DFT results

According to r2SCAN meta-GGA, O5 Y2 Zn2 (space group Pnma, no. 62) has a calculated E_g^dir of 2.52 eV.
According to r2SCAN meta-GGA, Co1 O3 Y1 (space group Cc, no. 9) has a calculated E_g^dir of 0.54 eV.
According to HSE06 hybrid DFT, H3 Li1 O5 S1 (space group Pna21, no. 33) has a calculated E_g^dir of 7.69 eV.
At the HSE06 hybrid DFT level, Cu3Be2O5 (space group P42/mmc) shows a calculated E_g^dir of 3.00 eV and a ρ_calc of 5.26 g/cm^3.
According to HSE06 hybrid DFT, Cs3MgCo2FeO8 (space group P-4) has a calculated E_g^dir of 2.92 eV, a ρ_calc of 4.14 g/cm^3 and a formation energy ΔE_cp relative to the most competing phases of 80 meV atom⁻¹.
According to HSE06 hybrid DFT, CdZnGe2As2P2 (space group C2) has a calculated E_g^dir of 1.37 eV.
According to r2SCAN meta-GGA, Cu4GeO4 (space group I41/a) has a calculated E_g^dir of 0.73 eV.
According to r2SCAN meta-GGA, SrCu2O3 (space group I41/amd) has a calculated E_g^dir of 1.07 eV.
According to HSE06 hybrid DFT, O1 V1 (space group R-3m, no. 166) has a calculated E_g^dir of 3.11 eV, a ρ_calc of 5.60 g/cm^3 and a formation energy ΔE_cp relative to the most competing phases of 29 meV atom⁻¹. Measurements on O1 V1 (Fm-3m) find a density of 5.758 g/cm³.
At the HSE06 hybrid DFT level, Cs4 Cu1 Ga1 Po4 (space group I222, no. 23) shows a calculated E_g^dir of 1.77 eV.
At the HSE06 hybrid DFT level, Ca4HfSi4O14·5H2O (space group P1, no. 1) shows a calculated E_g^dir of 6.18 eV.
At the HSE06 hybrid DFT level, F4 Ga4 H4 K9 Mn1 O14 (space group C222, no. 21) shows a calculated E_g^dir of 1.17 eV and a calculated band gap in the presence of spin-orbit coupling of 1.17 eV.
At the r²SCAN+rVV10 level, Bi1 Nb1 O3 (space group P21, no. 4) shows a calculated E_g^dir of 0.35 eV.
At the HSE06 hybrid DFT level, Ba2 O7 Sb2 (space group Imma, no. 74) shows a calculated E_g^dir of 3.21 eV and a calculated band gap in the presence of spin-orbit coupling of 2.86 eV.
At the r²SCAN+U level, Ba2 Ni2 O5 (space group R32, no. 155) shows a calculated E_g^dir of 2.03 eV.
At the HSE06 hybrid DFT level, monoclinic Cu2GeS3 shows a calculated E_g^dir of 1.20 eV and a calculated band gap in the presence of spin-orbit coupling of 1.19 eV. As measured, Cu2GeS3 (Cc) has a band gap of 1.65 eV (powder, 295 K, quantum-efficiency edge) and a band gap of 1.59 eV (exciton photoluminescence).
At the r²SCAN+rVV10 level, Mo2 Se5 Sn1 (space group P312, no. 149) shows a calculated E_g^dir of 0.64 eV.
At the HSE06 hybrid DFT level, Nb1 Ni2 O5 (space group Pbcn, no. 60) shows a calculated E_g^dir of 2.68 eV and a ρ_calc of 5.72 g/cm^3.
According to HSE06 hybrid DFT, GaSbO4 (space group P-421m) has a calculated E_g^dir of 2.96 eV and a calculated band gap in the presence of spin-orbit coupling of 2.96 eV.
At the HSE06 hybrid DFT level, C3 Sc4 (space group I-43d, no. 220) shows a calculated E_g^dir of 1.01 eV.
According to HSE06 hybrid DFT, Al23 K1 O34 (space group Amm2, no. 38) has a calculated E_g^dir of 3.32 eV, a ρ_calc of 3.25 g/cm^3 and a formation energy ΔE_cp relative to the most competing phases of 50 meV atom⁻¹.
At the r²SCAN+U level, CuAl2O4 (space group I41/amd) shows a calculated E_g^dir of 1.67 eV.
According to HSE06 hybrid DFT, Sr2N2S (space group I41/amd) has a calculated E_g^dir of 1.81 eV.
According to HSE06 hybrid DFT, tetragonal WO3 (space group P4/ncc, no. 130) has a calculated E_g^dir of 2.41 eV and a calculated band gap in the presence of spin-orbit coupling of 2.37 eV. In experiments on WO3 (P21/c), the smallest direct gap is 3.5 eV (direct optical gap, photoelectrochemical). In experiments on WO3 (phase not stated), the band gap is 2.7 eV (indirect, approximate).
According to HSE06 hybrid DFT, Cl1 Rh1 S1 (space group R-3m, no. 166) has a calculated E_g^dir of 2.60 eV.
According to r2SCAN meta-GGA, K2Te (space group Fddd) has a calculated E_g^dir of 1.73 eV.
According to HSE06 hybrid DFT, CaMnZnP2 (space group P3m1) has a calculated E_g^dir of 1.52 eV.
According to HSE06 hybrid DFT, Cr1 F6 Hf1 (space group I4/mmm, no. 139) has a calculated E_g^dir of 4.02 eV.
At the HSE06 hybrid DFT level, SrCdHf2O6 (space group P42/nmc) shows a calculated E_g^dir of 4.79 eV and a calculated band gap in the presence of spin-orbit coupling of 4.79 eV.
At the r²SCAN+rVV10 level, Mg2 O6 P1 Y1 (space group P212121, no. 19) shows a calculated E_g^dir of 4.78 eV.
According to r²SCAN+rVV10, ZnRuF7 (space group C2/c) has a calculated E_g^dir of 2.04 eV.
At the HSE06 hybrid DFT level, Be1 Li2 O2 (space group P42/nmc, no. 137) shows a calculated E_g^dir of 7.20 eV.